Relaxed structures from a DFT study of interstitial Co in CeO2 (Fm-3m)

They can include metastable forms and reference structures, such as a clean host or a free molecule. Learned potentials proposed many of the starting structures, and made any amorphous part.

A periodic cell (Ce20CoO40, charge +4, net moment 1 μB), relaxed in HSE06:
61
Lattice="-2.7188 5.4377 8.1565 8.1565 5.4377 2.7188 -8.1565 5.4377 -2.7188" pbc="T T T"
O -4.171 4.049 -1.372
O -6.822 6.827 -1.444
O -4.105 6.741 -1.251
Ce -2.677 8.13 -0.166
Ce -5.568 5.37 -0.084
Ce -2.783 2.781 -0.035
O -1.224 6.624 1.226
O -4.179 4.327 1.338
O -6.729 6.735 1.319
O 1.267 9.533 1.338
O -1.431 3.972 1.379
O 4.042 4.039 1.411
O 1.348 4.107 1.358
O 1.455 6.799 1.402
O -1.494 9.207 1.486
O -3.874 9.682 1.561
O -3.697 7.289 1.75
Ce 0.031 2.789 2.676
Ce -2.747 5.367 2.717
Ce 2.727 5.456 2.712
Ce 0.13 8.08 2.671
Co -2.748 8.624 2.717
Ce -2.748 11.298 2.718
Ce -5.622 8.079 2.765
O -1.797 7.29 3.686
O -1.62 9.681 3.873
O -4 9.208 3.95
O 1.425 4.027 4.078
O -1.314 4.33 4.097
O 1.234 6.734 4.117
O 6.81 6.762 4.073
O 3.988 7.003 4.053
O -9.478 9.486 4.088
O -6.758 9.532 4.099
O 1.239 9.464 4.077
O -4.145 12.201 4.082
O -1.324 12.441 4.101
O -4.269 6.625 4.211
Ce -0.065 10.891 5.442
Ce 0.075 5.37 5.522
Ce 2.631 8.226 5.478
Ce -5.51 10.933 5.491
Ce -2.709 13.658 5.469
Ce -2.819 8.132 5.602
O -1.39 6.743 6.687
O -1.379 9.476 6.745
O -4.129 12.296 6.71
O 4.094 9.411 6.777
O 1.317 9.546 6.797
O -4.166 9.57 6.754
O -1.426 12.205 6.799
O 1.206 12.236 6.751
O 1.328 6.826 6.88
O -4.08 6.857 6.884
Ce -2.702 5.491 8.102
Ce -2.743 10.874 8.144
Ce -0.027 8.185 8.155
Ce 2.687 10.877 8.168
Ce -0.028 13.556 8.155
O 1.369 12.206 9.512
O 4.109 9.568 9.557

A periodic cell (Ce20CoO40, charge +3, net moment 2 μB), relaxed in HSE06 with forces of up to 0.11 eV/Å left:
61
Lattice="-2.7188 5.4377 8.1565 8.1565 5.4377 2.7188 -8.1565 5.4377 -2.7188" pbc="T T T"
O -6.785 6.793 -1.414
Ce -2.724 2.718 -0.02
Ce -5.425 5.425 0.002
Ce -0.03 5.426 0.011
Ce -2.72 8.156 -0.017
O -4.068 4.046 1.32
O -1.329 4.063 1.299
O -4.022 6.772 1.349
O -1.347 6.766 1.338
O 1.333 6.785 1.297
O -4.134 9.503 1.349
O -1.4 9.488 1.323
O 1.38 4.089 1.383
O -6.696 6.663 1.359
O 4.042 6.809 1.381
O 1.343 9.519 1.373
O -7.061 9.213 1.504
Ce 0.02 2.69 2.526
Ce -2.701 5.426 2.704
Ce 2.743 5.45 2.669
Ce -5.292 8.034 2.717
Co -8.161 8.157 2.7
Ce -0.037 8.152 2.674
Ce -2.775 10.825 2.65
O -7.084 9.227 3.891
O 1.357 6.68 4.029
O -9.621 9.647 4.039
O -1.401 9.625 4.044
O -3.996 12.233 4.046
O -1.445 4.192 4.093
O -4.019 6.787 4.081
O 4.071 6.761 4.053
O 6.767 6.762 4.101
O -1.355 6.909 4.061
O 1.358 9.393 4.069
O -4.167 9.518 4.071
O -1.078 12.522 4.228
Ce -0.097 5.608 5.421
Ce 2.74 8.102 5.389
Ce -2.75 8.21 5.445
Ce 0.092 10.703 5.416
Ce -2.869 13.714 5.403
Ce -5.387 10.921 5.467
O -1.102 12.536 6.615
O -6.773 9.551 6.735
O 1.438 12.12 6.742
O 1.396 6.687 6.794
O -4.093 6.828 6.799
O -1.367 6.918 6.767
O 1.35 9.402 6.777
O -4.077 9.55 6.786
O 4.013 9.522 6.756
O -1.365 9.631 6.808
O -4.031 12.246 6.768
O -6.763 12.263 6.795
Ce -2.738 5.446 8.117
Ce 2.694 10.889 8.132
Ce 0.03 8.161 8.159
Ce -0.024 13.62 8.312
O 1.341 9.543 9.499
O 4.015 9.54 9.486

A periodic cell (Ce20CoO40, charge +2, net moment 3 μB), relaxed in HSE06 with forces of up to 0.10 eV/Å left:
61
Lattice="-2.7188 5.4377 8.1565 8.1565 5.4377 2.7188 -8.1565 5.4377 -2.7188" pbc="T T T"
O -4.084 4.085 -1.354
O -6.784 6.79 -1.36
O -4.078 6.794 -1.354
Ce -2.718 2.718 -0.003
Ce -5.434 5.445 0.01
Ce -2.719 8.156 -0.003
O -1.35 4.088 1.345
O -1.36 6.793 1.347
O -1.36 9.517 1.347
O -4.068 4.079 1.358
O 1.371 4.085 1.356
O 4.079 4.081 1.366
O -4.068 6.787 1.364
O 1.348 6.79 1.357
O 4.069 6.787 1.368
O -6.845 6.853 1.418
O -4.067 9.524 1.365
O 1.346 9.521 1.354
Ce 0.011 2.719 2.589
Ce -2.705 5.423 2.715
Ce 2.72 5.423 2.731
Co -8.157 8.156 2.716
Ce -5.312 8.155 2.727
Ce -0.021 8.155 2.694
Ce -2.705 10.888 2.715
O -9.468 9.459 4.014
O -6.862 9.453 4.022
O -1.298 4.023 4.125
O 1.307 4.019 4.137
O -4.077 6.79 4.086
O -1.367 6.8 4.067
O 1.368 6.797 4.068
O 4.087 6.793 4.075
O 6.803 6.789 4.068
O -4.08 9.521 4.088
O -1.368 9.514 4.065
O 1.368 9.512 4.067
O -4.077 12.228 4.063
O -1.294 12.296 4.128
Ce -0.001 5.567 5.435
Ce 2.741 8.155 5.412
Ce 0.001 10.745 5.434
Ce -5.452 10.86 5.437
Ce -2.844 13.593 5.424
Ce -2.741 8.156 5.457
O -1.306 12.293 6.732
O 1.299 12.288 6.745
O -4.088 6.794 6.793
O -1.368 6.799 6.802
O 1.368 6.797 6.804
O -4.087 9.519 6.794
O -1.368 9.515 6.802
O 1.367 9.511 6.803
O 4.077 9.521 6.783
O -4.09 12.225 6.786
Ce -2.719 10.889 8.139
Ce 0.02 8.156 8.176
Ce 2.705 10.889 8.155
Ce -0.01 13.593 8.28
O 4.068 9.524 9.505
Ce 5.434 10.866 10.86

A periodic cell (Ce20CoO40, charge +1, net moment 2 μB), relaxed in HSE06 with forces of up to 0.13 eV/Å left:
61
Lattice="-2.7188 5.4377 8.1565 8.1565 5.4377 2.7188 -8.1565 5.4377 -2.7188" pbc="T T T"
O -6.799 6.666 -1.334
O -4.084 6.799 -1.348
Ce -2.722 2.68 0.006
Ce -5.411 5.378 0.027
Ce -2.712 8.134 0.008
Ce 0 10.819 0.016
O 1.507 6.598 1.218
O 1.417 3.962 1.296
O -4.082 4.036 1.375
O -1.352 4.078 1.363
O 4.088 4.182 1.372
O -6.761 6.8 1.402
O -4.042 6.752 1.362
O -1.317 6.799 1.365
O 1.347 9.388 1.387
O -4.079 9.457 1.384
O -1.366 9.503 1.362
O 4.172 6.867 1.464
Ce 0.024 2.701 2.682
Ce -2.711 5.406 2.724
Ce -5.407 8.133 2.716
Ce -0.008 8.127 2.725
Ce -2.709 10.86 2.72
Ce 2.753 5.427 2.818
O 1.343 6.8 4.046
O 6.802 6.786 4.05
O -1.328 12.188 4.009
O -1.335 4.035 4.068
O 1.371 4.071 4.064
O -1.377 6.749 4.081
O -4.108 6.803 4.078
O -6.764 9.378 4.056
O -9.481 9.55 4.095
O -4.051 9.506 4.082
O -1.341 9.456 4.057
O 1.366 9.511 4.094
O -4.064 12.223 4.114
O 4.066 6.751 4.155
Ce -0.019 10.861 5.342
Ce -0.007 5.375 5.415
Ce -2.705 8.132 5.435
Ce -5.42 10.818 5.431
Ce -2.698 13.558 5.439
Ce 2.712 8.136 5.48
O -1.441 12.304 6.703
O -4.007 6.738 6.785
O 1.378 6.657 6.782
O -1.337 6.796 6.792
O -6.812 9.549 6.787
O -4.082 9.455 6.781
O 4.089 9.515 6.801
O -1.35 9.617 6.788
O -4.133 12.177 6.815
O 1.323 9.386 6.861
O 1.217 12.015 6.958
Ce -2.808 10.859 8.116
Ce 0.008 7.93 8.159
Co 0.013 10.565 8.154
Ce 2.829 10.857 8.203
Ce 0.008 13.596 8.16
O 4.103 9.456 9.538

A periodic cell (Ce20CoO40, charge +3), relaxed in HSE06:
61
Lattice="-2.7188 5.4377 8.1565 8.1565 5.4377 2.7188 -8.1565 5.4377 -2.7188" pbc="T T T"
O -6.78 6.814 -1.474
Ce -2.717 2.717 -0.002
Ce -5.39 5.412 -0.029
Ce -2.72 8.156 -0.002
Ce -0.024 5.41 0.051
O -6.604 6.548 1.188
O -4.055 4.05 1.329
O 1.339 6.784 1.318
O -4.11 9.531 1.347
O -1.338 4.068 1.42
O 1.379 4.091 1.395
O 4.052 4.116 1.361
O -3.953 6.782 1.393
O -1.333 6.758 1.352
O -1.405 9.477 1.351
O -6.938 9.094 1.503
O 1.343 9.496 1.469
Ce 0.084 2.622 2.572
Ce -2.727 5.438 2.691
Ce 2.743 5.464 2.661
Ce 8.11 5.462 2.742
Ce -5.298 8.073 2.665
Ce -0.033 8.106 2.706
Co -8.156 8.156 2.716
Ce -2.771 10.82 2.668
O -7.181 9.368 3.907
O 1.349 6.632 4.05
O -1.424 6.772 4.048
O 4.064 6.783 4.032
O -1.425 9.533 4.049
O -4.136 6.781 4.113
O 6.749 6.762 4.143
O 1.337 9.309 4.138
O -4.182 9.524 4.09
O -3.973 12.225 4.061
O -9.709 9.764 4.244
O -0.975 12.381 4.243
O -1.192 3.932 4.432
Ce 2.76 8.115 5.41
Ce 0.073 10.698 5.362
Ce -0.073 5.613 5.508
Ce -2.761 8.197 5.459
Ce -5.385 10.929 5.482
Ce -2.858 13.676 5.486
O 1.194 12.379 6.437
O -1.218 12.655 6.647
O -1.337 7.003 6.731
O -6.748 9.547 6.727
O -4.102 6.823 6.821
O 1.425 6.779 6.821
O -4.064 9.529 6.838
O 1.423 9.538 6.823
O 4.136 9.53 6.757
O -1.349 9.68 6.82
O -4.047 12.22 6.803
O -6.75 12.272 6.799
Ce 0.032 8.205 8.165
Ce 2.726 10.873 8.178
Ce -0.083 13.69 8.295
O 1.339 12.245 9.45
O 3.952 9.529 9.477

A periodic cell (Ce20CoO40, charge +5, net moment 2 μB), relaxed in HSE06 with forces of up to 0.12 eV/Å left:
61
Lattice="-2.7188 5.4377 8.1565 8.1565 5.4377 2.7188 -8.1565 5.4377 -2.7188" pbc="T T T"
O -6.758 6.809 -1.451
Ce -5.418 5.379 -0.07
Ce -2.746 2.725 -0.036
Ce -0.07 5.427 0.036
Ce -2.753 8.185 0
O -6.849 6.627 1.234
O -4.082 4.066 1.274
O 1.372 4.117 1.349
O -1.426 6.81 1.347
O 1.285 6.8 1.265
O -1.362 4.125 1.388
O 4.031 4.124 1.372
O -4.119 6.782 1.363
O -6.884 9.154 1.445
O -4.082 9.548 1.361
O -1.394 9.52 1.352
O 1.349 9.511 1.459
Ce 0.066 2.74 2.442
Ce -2.793 5.492 2.641
Co -8.057 8.041 2.612
Ce -2.746 10.837 2.648
Ce 2.738 5.476 2.654
Ce 8.106 5.472 2.729
Ce -0.054 8.112 2.699
Ce -5.258 8.152 2.721
O -7.22 9.256 3.807
O -1.419 6.708 4.041
O 1.343 6.657 4.027
O 4.064 6.785 4.029
O -4.117 6.827 4.101
O 6.751 6.816 4.103
O 1.363 9.338 4.128
O -1.418 9.482 4.065
O -4.185 9.562 4.086
O -3.898 12.269 4.059
O -0.749 12.276 4.144
O -9.729 9.715 4.22
O -1.119 3.78 4.413
Ce 2.785 8.095 5.39
Ce -0.071 5.609 5.469
Ce -2.757 8.177 5.463
Ce 0.071 10.554 5.454
Ce -5.348 10.963 5.491
Ce -2.904 13.749 5.515
O 1.247 12.312 6.482
O -1.156 12.615 6.496
O -1.324 6.965 6.733
O -6.801 9.571 6.678
O 4.144 9.583 6.747
O 1.452 6.703 6.8
O -4.113 6.831 6.796
O -4.086 9.546 6.829
O 1.434 9.455 6.837
O -1.368 9.632 6.832
O -6.75 12.264 6.804
O -4.03 12.259 6.809
Ce 0.056 8.157 8.172
Ce 2.704 10.9 8.171
Ce -0.106 13.665 8.283
O 1.313 12.262 9.446
O 3.929 9.564 9.483

A periodic cell (Ce20CoO40, charge +5, net moment 4 μB), relaxed in HSE06:
61
Lattice="-2.7188 5.4377 8.1565 8.1565 5.4377 2.7188 -8.1565 5.4377 -2.7188" pbc="T T T"
O -6.764 6.782 -1.3
O -4.015 6.853 -1.325
Ce -0.01 0.029 0.008
Ce -2.721 2.731 -0.017
Ce -5.379 5.412 -0.025
Ce -2.678 8.191 -0.008
Ce -0.048 5.429 0.054
O -4.072 4.034 1.282
O -1.357 4.106 1.337
O 1.339 6.803 1.293
O 1.351 4.088 1.421
O 4.05 4.149 1.371
O -4.075 6.752 1.356
O -1.368 6.8 1.364
O 4.043 6.863 1.356
O -4.01 9.508 1.375
O -1.341 9.539 1.351
O 1.384 9.502 1.434
O -6.853 7.004 1.498
Ce -0.023 2.768 2.577
Ce -2.715 5.417 2.718
Ce 2.769 5.501 2.681
Ce -5.152 8.123 2.703
Ce -0.04 8.127 2.683
Ce -2.724 10.862 2.685
Co -8.022 7.611 2.752
O -7.208 9.063 3.451
O 1.333 6.843 4.045
O -1.376 4.095 4.087
O 1.342 4.149 4.05
O 4.077 6.75 4.062
O -4.079 6.82 4.107
O -1.411 6.819 4.076
O 6.767 6.829 4.15
O -1.416 9.488 4.079
O 1.39 9.516 4.091
O -4.175 9.559 4.101
O -3.958 12.286 4.055
O -9.64 9.708 4.151
O -1.099 12.356 4.284
Ce -0.128 5.61 5.414
Ce 2.772 8.075 5.404
Ce -2.81 13.755 5.427
Ce -2.797 8.155 5.497
Ce 0.028 10.388 5.482
Ce -5.318 11.001 5.503
O -6.801 9.599 6.659
O 1.29 12.061 6.699
O -1.157 12.547 6.651
O 1.409 6.553 6.816
O -4.114 6.816 6.822
O -1.362 6.93 6.808
O 1.36 9.28 6.826
O -4.08 9.55 6.829
O 4.041 9.566 6.758
O -3.981 12.274 6.805
O -1.384 9.573 6.872
Ce 2.69 10.867 8.16
Ce 0.017 8.106 8.254
Ce -0.07 13.663 8.346
O 4 9.551 9.481

A periodic cell (Ce20CoO40, charge +5), relaxed in DD-RSH-CAM with forces of up to 0.10 eV/Å left:
61
Lattice="-2.7188 5.4377 8.1565 8.1565 5.4377 2.7188 -8.1565 5.4377 -2.7188" pbc="T T T"
O -6.774 6.768 -1.36
Ce -5.38 5.365 -0.088
Ce -2.748 2.71 -0.045
Ce -2.727 8.195 -0.009
Ce -0.077 5.386 0.069
O -4.095 4.065 1.258
O -1.415 6.821 1.347
O 1.303 6.775 1.258
O -1.37 9.531 1.337
O -1.373 4.123 1.412
O 1.356 4.077 1.361
O 4.042 4.132 1.362
O -4.107 6.78 1.364
O -6.887 6.874 1.436
O -6.884 9.174 1.433
O 1.368 9.482 1.45
O -4.058 9.556 1.362
Ce 0.01 2.695 2.475
Co -7.984 7.954 2.526
Ce -2.802 5.507 2.643
Ce 2.746 5.492 2.628
Ce 8.116 5.452 2.727
Ce -0.047 8.114 2.693
Ce -5.222 8.18 2.725
Ce -2.746 10.857 2.653
O -7.209 9.203 3.757
O 1.339 6.717 4.03
O 4.048 6.792 4.019
O -3.966 12.276 4.047
O -1.422 6.68 4.052
O -4.116 6.834 4.103
O 6.722 6.825 4.089
O -1.416 9.452 4.054
O 1.361 9.465 4.098
O -4.167 9.576 4.101
O -9.702 9.726 4.224
O -1.035 12.291 4.159
O -1.058 3.773 4.439
Ce 2.755 8.114 5.384
Ce 0.006 10.589 5.418
Ce -0.067 5.59 5.486
Ce -2.754 8.156 5.478
Ce -5.327 10.985 5.5
Ce -2.833 13.688 5.459
O 1.254 12.296 6.462
O -1.083 12.649 6.486
O -6.809 9.599 6.678
O 4.162 9.572 6.731
O 1.433 6.692 6.812
O -4.101 6.789 6.797
O -1.323 6.965 6.769
O -4.091 9.504 6.84
O 1.404 9.452 6.822
O -1.382 9.648 6.822
O -3.992 12.222 6.799
O -6.742 12.285 6.81
Ce 0.047 8.163 8.182
Ce 2.739 10.852 8.169
Ce -0.098 13.673 8.251
O 1.321 12.261 9.441
O 3.951 9.517 9.453

A periodic cell (Ce20CoO40, charge +5), relaxed in DD-RSH-CAM with forces of up to 0.14 eV/Å left:
61
Lattice="-2.7188 5.4377 8.1565 8.1565 5.4377 2.7188 -8.1565 5.4377 -2.7188" pbc="T T T"
O -6.769 6.778 -1.387
Ce -5.418 5.398 -0.052
Ce -2.734 2.727 -0.041
Ce -0.026 5.409 0.021
Ce -2.702 8.162 -0.01
O -4.074 4.05 1.283
O -1.365 4.137 1.33
O -1.412 6.818 1.338
O 1.325 6.805 1.308
O -1.335 9.552 1.331
O 1.362 4.091 1.412
O 4.062 4.133 1.37
O -7.093 6.834 1.381
O -4.149 6.762 1.358
O 4.053 6.849 1.367
O -4.004 9.499 1.366
O 1.35 9.509 1.412
Ce -0.036 2.73 2.467
Co -8.144 8.099 2.632
Ce -2.759 5.444 2.673
Ce 2.763 5.507 2.686
Ce -0.054 8.134 2.687
Ce -5.188 8.199 2.721
Ce -2.688 10.858 2.653
O -6.938 9.384 3.655
O -1.449 6.739 4.043
O 6.771 6.844 4.036
O -1.133 12.172 4.046
O -4.173 6.823 4.088
O 1.319 6.804 4.05
O 4.064 6.76 4.068
O -1.391 9.422 4.068
O 1.389 9.484 4.074
O -9.58 9.555 4.132
O -4.106 9.559 4.074
O -3.97 12.281 4.06
O -1.252 3.924 4.179
O 1.396 4.028 4.151
Ce -0.079 5.643 5.438
Ce 2.744 8.121 5.392
Ce -0.004 10.548 5.429
Ce -2.862 13.714 5.407
Ce -2.787 8.143 5.478
Ce -5.349 10.971 5.464
O -6.823 9.594 6.679
O -1.04 12.351 6.662
O 1.408 6.74 6.819
O -4.1 6.763 6.78
O -1.362 6.864 6.773
O 1.374 9.435 6.814
O -4.103 9.509 6.801
O -1.401 9.533 6.841
O 4.099 9.557 6.764
O -3.969 12.224 6.774
O 1.187 12.224 6.763
O -6.722 12.283 6.811
Ce -2.718 5.441 8.131
Ce 0.044 8.14 8.197
Ce 2.694 10.845 8.197
Ce -0.079 13.654 8.323
O 4.018 9.504 9.466

A periodic cell (Ce20CoO40, charge +3, net moment 2 μB), relaxed in DD-RSH-CAM:
61
Lattice="-2.7188 5.4377 8.1565 8.1565 5.4377 2.7188 -8.1565 5.4377 -2.7188" pbc="T T T"
O -6.803 6.793 -1.41
Ce -2.722 2.719 -0.021
Ce -5.426 5.437 0.008
Ce -0.035 5.412 0.019
Ce -2.721 8.156 -0.019
O -4.063 4.059 1.325
O -1.321 4.061 1.306
O -1.356 6.767 1.34
O 1.33 6.788 1.299
O -4.118 9.517 1.347
O -1.387 9.49 1.322
O 1.382 4.085 1.385
O -6.713 6.677 1.358
O -4.027 6.788 1.351
O 4.034 6.813 1.374
O 1.358 9.518 1.371
O -7.025 9.248 1.483
Ce 0.017 2.678 2.528
Ce -2.778 10.827 2.649
Ce -2.698 5.424 2.713
Ce 2.749 5.465 2.66
Ce -5.284 8.043 2.715
Co -8.161 8.156 2.7
Ce -0.038 8.152 2.67
O -7.047 9.266 3.903
O 1.361 6.694 4.027
O 4.066 6.777 4.048
O -9.604 9.635 4.04
O -1.4 9.611 4.042
O -4.003 12.236 4.044
O -1.436 4.176 4.1
O -4.018 6.792 4.075
O 6.755 6.763 4.1
O -1.349 6.898 4.061
O 1.354 9.407 4.072
O -4.161 9.513 4.075
O -1.116 12.483 4.211
Ce -0.086 5.619 5.418
Ce 2.737 8.11 5.388
Ce -2.744 8.203 5.449
Ce 0.078 10.696 5.419
Ce -2.876 13.704 5.403
Ce -5.383 10.923 5.471
O -1.138 12.5 6.639
O -6.763 9.547 6.733
O 1.431 12.136 6.736
O 1.393 6.7 6.797
O -4.1 6.814 6.791
O -1.361 6.904 6.766
O 1.342 9.414 6.777
O -4.071 9.536 6.789
O 4.013 9.518 6.762
O -1.367 9.616 6.812
O -4.046 12.233 6.77
O -6.776 12.259 6.797
Ce -2.737 5.435 8.109
Ce 2.691 10.888 8.123
Ce 0.031 8.16 8.168
Ce -0.027 13.63 8.309
O 1.35 9.545 9.497
O 4.022 9.523 9.484

A periodic cell (Ce20CoO40, charge +2, net moment 3 μB), relaxed in DD-RSH-CAM:
61
Lattice="-2.7188 5.4377 8.1565 8.1565 5.4377 2.7188 -8.1565 5.4377 -2.7188" pbc="T T T"
O -6.786 6.789 -1.365
O -4.083 6.795 -1.351
O -4.088 4.088 -1.345
Ce -2.719 2.718 -0.003
Ce -5.438 5.454 0.019
Ce -2.719 8.156 -0.003
O -1.349 4.086 1.34
O -1.355 6.795 1.345
O -1.354 9.517 1.345
O -4.067 4.079 1.36
O 1.371 4.085 1.353
O 4.074 4.079 1.368
O -4.062 6.788 1.367
O 1.348 6.789 1.36
O 4.068 6.787 1.373
O -6.841 6.851 1.416
O -4.061 9.525 1.367
O 1.349 9.523 1.359
Ce 0.012 2.718 2.574
Ce -2.698 5.42 2.716
Ce 2.719 5.42 2.738
Co -8.157 8.156 2.716
Ce -5.295 8.156 2.729
Ce -0.023 8.156 2.691
Ce -2.698 10.892 2.715
O -9.472 9.461 4.016
O -6.858 9.457 4.028
O -1.303 4.025 4.12
O 1.312 4.021 4.132
O -4.074 6.789 4.086
O -1.363 6.801 4.065
O 1.371 6.8 4.071
O 4.089 6.795 4.08
O 6.807 6.786 4.058
O -4.076 9.523 4.088
O -1.365 9.513 4.065
O 1.369 9.512 4.072
O -4.08 12.226 4.062
O -1.298 12.292 4.123
Ce 0 5.581 5.433
Ce 2.745 8.156 5.411
Ce 0 10.73 5.436
Ce -5.458 10.858 5.436
Ce -2.861 13.593 5.421
Ce -2.745 8.155 5.458
O -1.312 12.291 6.737
O 1.303 12.286 6.749
O -4.089 6.794 6.791
O -1.368 6.8 6.798
O 1.365 6.798 6.805
O -4.089 9.517 6.79
O -1.37 9.511 6.799
O 1.363 9.51 6.805
O 4.075 9.522 6.784
O -4.095 12.225 6.784
Ce -2.719 10.891 8.132
Ce 0.023 8.155 8.179
Ce 2.698 10.891 8.154
Ce -0.012 13.593 8.296
O 4.062 9.524 9.503
Ce 5.438 10.858 10.85

A periodic cell (Ce20CoO40, charge +1, net moment 2 μB), relaxed in DD-RSH-CAM with forces of up to 0.12 eV/Å left:
61
Lattice="-2.7188 5.4377 8.1565 8.1565 5.4377 2.7188 -8.1565 5.4377 -2.7188" pbc="T T T"
O -4.092 6.824 -1.36
O -6.801 6.639 -1.332
Ce -2.726 2.678 0.007
Ce -5.408 5.379 0.028
Ce -2.721 8.136 0.002
Ce 0 10.82 0.019
O 1.493 6.582 1.233
O 1.422 3.93 1.288
O -1.384 9.539 1.338
O -4.072 3.991 1.363
O -1.336 4.12 1.379
O 4.12 4.198 1.408
O -4.043 6.711 1.354
O -6.764 6.831 1.398
O -1.317 6.833 1.368
O 4.158 6.885 1.447
O -4.095 9.42 1.407
O 1.339 9.365 1.39
Ce 0.026 2.7 2.677
Ce -2.714 5.406 2.723
Ce -5.414 8.129 2.724
Ce -0.004 8.126 2.722
Ce -2.707 10.858 2.721
Ce 2.746 5.42 2.828
O 1.345 6.832 4.048
O 6.796 6.825 4.049
O -1.324 9.419 4.036
O -1.323 12.147 4.016
O -1.348 3.992 4.079
O 1.354 4.102 4.056
O -1.377 6.707 4.09
O 4.061 6.707 4.147
O -4.104 6.836 4.078
O -6.755 9.364 4.056
O -4.033 9.543 4.107
O 1.382 9.543 4.106
O -9.468 9.574 4.106
O -4.058 12.262 4.112
Ce -0.013 10.855 5.335
Ce -0.007 5.376 5.415
Ce -2.696 8.136 5.442
Ce -5.418 10.82 5.43
Ce -2.693 13.555 5.438
Ce 2.711 8.136 5.484
O -1.422 12.323 6.717
O 1.382 6.637 6.78
O -4.008 6.704 6.781
O -1.329 6.819 6.802
O -4.102 9.42 6.801
O -6.826 9.573 6.777
O -1.386 9.634 6.754
O 4.071 9.556 6.786
O -4.132 12.144 6.819
O 1.313 9.363 6.871
O 1.242 12.016 6.931
Ce -2.817 10.856 8.116
Ce 0.006 7.938 8.159
Co 0.008 10.606 8.159
Ce 2.835 10.855 8.2
Ce 0.009 13.595 8.159
O 4.123 9.422 9.519

A periodic cell (Ce20CoO40, charge +3), relaxed in DD-RSH-CAM with forces of up to 0.14 eV/Å left:
61
Lattice="-2.7188 5.4377 8.1565 8.1565 5.4377 2.7188 -8.1565 5.4377 -2.7188" pbc="T T T"
O -6.804 6.818 -1.489
O -4.054 6.828 -1.337
Ce -2.72 2.719 -0.003
Ce -5.384 5.407 -0.031
Ce -2.718 8.156 -0.003
Ce -0.03 5.396 0.064
O -6.593 6.531 1.172
O -4.062 4.06 1.312
O -1.333 6.769 1.34
O 1.332 6.781 1.324
O -1.385 9.484 1.332
O -1.332 4.072 1.421
O 1.387 4.092 1.389
O 4.052 4.105 1.373
O -3.945 6.792 1.415
O -4.095 9.538 1.352
O -6.931 9.056 1.498
O 1.366 9.493 1.484
Ce 0.089 2.616 2.565
Ce 2.748 5.478 2.649
Ce -2.722 5.446 2.691
Ce 8.103 5.465 2.744
Ce -5.294 8.068 2.672
Ce -0.039 8.098 2.703
Co -8.156 8.156 2.716
Ce -2.779 10.819 2.664
O -7.214 9.371 3.903
O -1.431 6.773 4.035
O 4.048 6.794 4.029
O -1.439 9.529 4.039
O 1.337 6.617 4.054
O -4.136 6.778 4.133
O -4.205 9.52 4.09
O -3.951 12.229 4.061
O 6.719 6.774 4.163
O 1.321 9.288 4.154
O -0.943 12.378 4.247
O -9.719 9.78 4.26
O -1.192 3.935 4.461
Ce 2.764 8.112 5.41
Ce 0.084 10.684 5.354
Ce -0.084 5.627 5.515
Ce -2.763 8.199 5.46
Ce -5.377 10.931 5.487
Ce -2.863 13.681 5.478
O 1.193 12.376 6.409
O -1.321 7.023 6.716
O -6.719 9.538 6.706
O 4.136 9.534 6.736
O -1.225 12.694 6.653
O -4.094 6.814 6.839
O 1.439 6.782 6.83
O -4.047 9.517 6.84
O 1.432 9.539 6.834
O -1.337 9.695 6.815
O -4.061 12.211 6.798
Ce 0.04 8.214 8.166
Ce 2.722 10.865 8.178
Ce -0.088 13.696 8.306
O 1.333 12.239 9.448
O 3.945 9.52 9.454

A periodic cell (Ce20CoO40, charge +3, net moment 4 μB), relaxed in DD-RSH-CAM:
61
Lattice="-2.7188 5.4377 8.1565 8.1565 5.4377 2.7188 -8.1565 5.4377 -2.7188" pbc="T T T"
O -6.811 6.809 -1.463
O -4.074 6.813 -1.327
Ce -2.718 2.718 -0.003
Ce -5.401 5.426 0.001
Ce 0.005 5.461 0.003
Ce -2.72 8.156 -0.002
O -4.061 4.049 1.32
O 1.376 4.097 1.325
O -6.602 6.613 1.25
O -1.319 6.78 1.327
O -1.363 9.498 1.321
O -1.332 4.081 1.387
O 4.039 4.093 1.386
O -3.951 6.777 1.41
O 1.343 6.777 1.388
O -6.849 9.206 1.37
O -4.062 9.513 1.374
O 1.374 9.501 1.457
Ce 0.082 2.685 2.511
Ce -2.69 5.421 2.716
Ce 2.715 5.411 2.71
Ce 8.119 5.45 2.713
Ce -5.28 8.048 2.666
Ce -0.044 8.131 2.694
Co -8.157 8.156 2.716
Ce -2.766 10.83 2.664
O -7.2 9.311 3.863
O -1.413 6.836 4.035
O 4.046 6.769 4.045
O -1.432 9.57 4.037
O 1.337 6.68 4.083
O -4.104 6.783 4.121
O 1.34 9.35 4.137
O -4.213 9.513 4.09
O -3.943 12.236 4.06
O 6.735 6.787 4.155
O -9.711 9.699 4.182
O -1.271 4.062 4.303
O -0.957 12.438 4.287
Ce 2.773 8.105 5.409
Ce 0.086 10.651 5.402
Ce -0.086 5.661 5.467
Ce -2.772 8.206 5.461
Ce -5.39 10.919 5.486
Ce -2.876 13.701 5.484
O 1.271 12.249 6.566
O -1.339 6.961 6.732
O -6.735 9.525 6.716
O 4.104 9.529 6.748
O 1.431 6.741 6.833
O -4.095 6.824 6.83
O -4.046 9.543 6.824
O 1.413 9.476 6.835
O -1.336 9.632 6.786
O -4.094 12.237 6.778
O -1.308 12.543 6.781
Ce 0.043 8.181 8.177
Ce 2.69 10.89 8.153
Ce -0.081 13.626 8.358
O 3.951 9.534 9.46
O 1.331 12.231 9.483
